Simulation summary

At the r²SCAN+rVV10 level, BaK₂Te₂ (P-3m1) shows a formation energy of -1.5 eV/atom.

According to DFT (r2SCAN), RhCo₄ (I4/m) has a formation energy of 0.0 eV/atom.

At the r²SCAN+rVV10 level, Ga₂NiCuS₄ (Pc) shows a formation energy of -0.6 eV/atom.

According to r²SCAN+U+rVV10, Mn2WO7 (P21/c) has a formation energy of -1.9 eV/atom.

At the r²SCAN+rVV10 level, Bi₂Sn₅Ag₃ (Cmmm) shows a formation energy of 0.1 eV/atom.

At the DFT (r2SCAN) level, Ti2TcO6 (P21/c) shows a formation energy of -2.8 eV/atom.

At the hybrid DFT (HSE06) level, InAlO3 (Pnma) shows a formation energy of -2.3 eV/atom.

At the DFT (r2SCAN) level, MoCaSrTe₄ (P-1) shows a formation energy of -1.2 eV/atom.

According to DFT (r2SCAN), iron monoselenide (P4₂/mnm) has a formation energy of -0.3 eV/atom. As measured, FeSe (phase not stated) has a formation enthalpy of -16.5 kcal/mol (298 K, precipitated).

According to r²SCAN+rVV10, CoMgSb₆ (Pmmm) has a formation energy of -0.1 eV/atom.

According to r²SCAN+rVV10, germanium disulphide (Ibam) (spin-unpolarized) has a formation energy of -0.4 eV/atom. When GeS2 (P21/c) is measured, the formation enthalpy is -125 kJ/mol (at 298 K, by fluorine bomb calorimetry).

At the DFT (r2SCAN) level, TiHfN₂ (R-3m) shows a formation energy of -1.9 eV/atom.